rhombohedral LaSc(BO3)2 in R-3
functional: HSE06
volume per atom: 11.8 Å3/atom

orthorhombic MgSn2O5 in Cmcm
functional: HSE06
volume per atom: 12.9 Å3/atom

double perovskite Ca2FeOsO6 in P2_1/c
functional: r2SCAN
volume per atom: 11.3 Å3/atom

tetragonal Mg30MnCrO32 in P4/mmm
functional: r2SCAN+U
volume per atom: 9.4 Å3/atom

tetragonal Sc4HfN5 in I4/mmm
functional: r2SCAN
volume per atom: 11.4 Å3/atom

DyCrO3 in Pnma
functional: r2SCAN+U
volume per atom: 10.9 Å3/atom
measured: volume 11.01 Å³/atom (diffraction)

tetragonal Ba2CuScO4 in P4/mmm
functional: r2SCAN+U
volume per atom: 17.0 Å3/atom

tetragonal LaMg8Al4 in I4/mmm
functional: r2SCAN
volume per atom: 21.5 Å3/atom

La2Te in Pnma
functional: r2SCAN+rVV10
volume per atom: 34.1 Å3/atom

orthorhombic Y4ZnTe3 in Cmmm
functional: r2SCAN+rVV10
volume per atom: 28.2 Å3/atom

tetragonal Co5SiB2 in I4/mcm
functional: PBEsol
volume per atom: 9.0 Å3/atom

rhombohedral Sc3MgRh4 in R-3m
functional: r2SCAN
volume per atom: 16.1 Å3/atom